First-principles data

As measured, SnS (Pnma) has a volume of 24.31 Å³/atom (diffraction). We ran rSCAN on SnS (Pm-3m) and found that its volume is 22.0 Å³ per atom. When Ti₈Co (I4/mmm, #139) (at 12 GPa) is calculated with r²SCAN, the volume is 14.8 Å³ per atom. We ran r²SCAN on Mg3Pt3Al2 (Immm) and found that its volume is 15.6 Å³ per atom. When MoSe₂ (C2/m, #12) (at 2 GPa) is calculated with rVV10, the volume is 20.7 Å³ per atom. We ran LDA on CoAgInBi (Pmn2₁, #31) (under uniaxial strain of -0.75% in the [100] direction) and found that its volume is 19.4 Å³ per atom. When ordered Mg₀.₅Cd₀.₅Te (Amm2, #38) (under uniaxial strain of +2% in the [010] direction) is calculated with r²SCAN, the volume is 35.2 Å³ per atom. Experiment gives unstrained B (R-3m) a volume of 7.32 Å³/atom (diffraction). We ran PET-OMAD-S (machine-learned potential) on α-rhombohedral B (+2.4% isotropic strain within the (112̄0) plane) and found that its volume is 7.5 Å³ per atom. When TiNbSi₄ (F222, #22) (under uniaxial strain of -3.6% in the [010] direction) is calculated with r²SCAN, the volume is 13.9 Å³ per atom. When FeCuGa₂ (P4/mmm, #123) is calculated with BEEF-vdW, the volume is 13.3 Å³ per atom. In the lab, TiSe (Pnma) shows a volume of 17.56 Å³/atom (diffraction). When TiSe (Pnma) is calculated with GAM, the volume is 17.8 Å³ per atom. As measured, unstrained C5H13N3O3 (P-1) has a volume of 9.02 Å³/atom (120 K, diffraction). When C₅H₁₃N₃O₃ (P1̄, #2) (-2% isotropic strain within the (001) plane) is calculated with PET-OMat-S+D3(BJ) (machine-learned potential), the volume is 8.7 Å³ per atom. We ran r²SCAN on ordered Al₀.₂₅In₀.₅Ga₀.₂₅P₀.₇₅Sb₀.₂₅ (Pm, #6) (-0.8% isotropic strain within the (001) plane) and found that its volume is 24.8 Å³ per atom. We ran rigid-ion Morse (force field) on MgZn₅O₆ (C222, #21) (+0.8% isotropic strain within the (010) plane) and found that its volume is 11.8 Å³ per atom. We ran PBEsol on ordered La₄PTe₂Se₀.₅S₀.₅ (C2/m, #12) and found that its volume is 29.3 Å³ per atom. When MnN₂S₂ (P3̄m1, #164) is calculated with rev-vdW-DF2, the volume is 18.4 Å³ per atom. When TiMoSi6C8 (R3m) is calculated with r²SCAN, the volume is 11.0 Å³ per atom. When MgPd2Ag (Fm-3m) is calculated with r²SCAN, the volume is 15.8 Å³ per atom. We ran GFN1-xTB (tight binding) on ZrNbSe₄ (P2/m, #10) (under uniaxial strain of +3% in the [001] direction) (remark: doubtful: it relaxed to a cell whose proportions differ from the given one's by over 8%) and found that its volume is 21.0 Å³ per atom. We ran PBEsol on Au₄In₂Sn (R3̄m, #166) and found that its volume is 20.9 Å³ per atom. When Cs2CaSnO4 (P-1) (P-1 order) is calculated with r²SCAN, the volume is 17.6 Å³ per atom. When Mo₂WVSe₅Te₃ (Pm, #6) (at 6 GPa) is calculated with r²SCAN+D3(BJ), the volume is 20.1 Å³ per atom. When GeZr3SnO10 (R3m) is calculated with PBEsol, the volume is 10.5 Å³ per atom. In the lab, unstrained ZnS (4-layer polytype, P63mc) shows a volume of 19.81 Å³/atom (diffraction). We ran r²SCAN on 4H-ZnS (+1% isotropic strain within the (112̄0) plane) and found that its volume is 19.8 Å³ per atom. We ran PET-OMAD-S+D3(BJ) (machine-learned potential) on Ca2WSeO8 (P2/c) (+0.75% uniaxial strain along [100]) and found that its volume is 12.3 Å³ per atom. We ran TM on trirutile-type MgBi₂O₆ and found that its volume is 12.9 Å³ per atom. We ran PBEsol on Fe4IrRhSi2 (P-4m2) and found that its volume is 11.8 Å³ per atom. When PbGe3Si14C2 (Pm) (+1% biaxial strain in the (100) plane) is calculated with PBEsol, the volume is 19.6 Å³ per atom. We ran MACE-MPA-0 (machine-learned potential) on Ti₅Si (Cmmm, #65) and found that its volume is 16.1 Å³ per atom. We ran HSE06 on Zr₅Ru₄In (P4/mmm, #123) (under uniaxial strain of -2.4% in the [100] direction) and found that its volume is 18.1 Å³ per atom. When CoRu₂Sb (Fm3̄m, #225) (+3% isotropic strain within the (111) plane) is calculated with r²SCAN+rVV10, the volume is 14.9 Å³ per atom. We ran r²SCAN on LiGaSnSe4 (Ama2) and found that its volume is 26.4 Å³ per atom. We ran MACE-MPA-0 (machine-learned potential) on Mg₂ZrCu₄Ge (P4/mmm, #123) and found that its volume is 15.8 Å³ per atom.